{"formula": "zabuyelite (Li2CO3)", "sg": "C2/c", "case": "+2.4% biaxial strain in the (001) plane", "xc": "DFT (PBEsol)", "atomic volume [A^3/atom]": 9.8, "lab value": "unstrained Li2CO3 (C2/c): volume = 9.74 Å³/atom (diffraction)"}
{"formula": "β-Cu2HgI4", "sg": "I-42m", "case": "-1.2% biaxial strain in the (100) plane", "xc": "MACE-MPA-0 (machine-learned potential)", "atomic volume [A^3/atom]": 35.0, "lab value": "unstrained Cu2HgI4 (I-42m): volume = 32.45 Å³/atom (diffraction)"}
{"formula": "HfZrSiPd", "sg": "Pm", "xc": "DFT (PBEsol)", "atomic volume [A^3/atom]": 17.9}
{"formula": "WTiSSe3", "sg": "P3m1", "xc": "GFN1-xTB (tight binding)", "atomic volume [A^3/atom]": 18.2}
{"formula": "Ag3In3Sb2", "sg": "Pmm2", "case": "at 4 GPa", "xc": "LAK", "atomic volume [A^3/atom]": 24.2}
{"formula": "beta-quartz GeO2", "case": "pressure: 12 GPa", "xc": "optB88-vdW", "atomic volume [A^3/atom]": 14.2, "lab value": "GeO2 (P42/mnm) at ambient pressure: volume = 9.22 Å³/atom (diffraction)"}
{"formula": "KNCO", "sg": "R3m", "xc": "SevenNet-0 (machine-learned potential)", "atomic volume [A^3/atom]": 20.7}
{"formula": "NbTaC2", "sg": "P4/mmm", "xc": "optB88-vdW", "atomic volume [A^3/atom]": 11.3}
{"formula": "In4TeSeS2", "sg": "P3m1", "xc": "MACE-MPA-0+D3(BJ) (machine-learned potential)", "atomic volume [A^3/atom]": 29.8}
{"formula": "In2Ga2PSb3", "sg": "Amm2", "case": "biaxially strained by +1.6% in the (001) plane", "xc": "PBE+D3", "atomic volume [A^3/atom]": 30.2}
{"formula": "Ag2NiMn3O8", "sg": "P63mc", "xc": "PBE+U", "atomic volume [A^3/atom]": 11.6}
{"formula": "Sc2GaN3", "sg": "Immm", "xc": "DFT (PBE)", "atomic volume [A^3/atom]": 11.0}